Calculated properties

Within SevenNet-l3i5 (machine-learned potential), TiFeS2 [No. 164] is found to have a volume per atom of 14.2 Å3/atom.
When Cd (P63/mmc) is measured, the volume is 21.59 Å³/atom (diffraction). hcp Cd [No. 194] was studied in LDA, where its volume per atom equals 19.5 Å3/atom.
Within WC, SiC7 [No. 215] is found to have a volume per atom of 6.9 Å3/atom.
BaSrHf2O6 [No. 44] was studied in LDA, where its volume per atom equals 13.6 Å3/atom.
Within r2SCAN, InGa3Sb4 [No. 25] is found to have a volume per atom of 30.4 Å3/atom.
Within LDA, Cs2Zn2B2As3PO16 [No. 1] is found to have a volume per atom of 14.4 Å3/atom.
HfTaO4 [R-3m] was studied in PBE, where its volume per atom equals 10.7 Å3/atom.
Within MACE-MPA-0 (machine-learned potential), Ti2PtZn [No. 99] is found to have a volume per atom of 15.5 Å3/atom.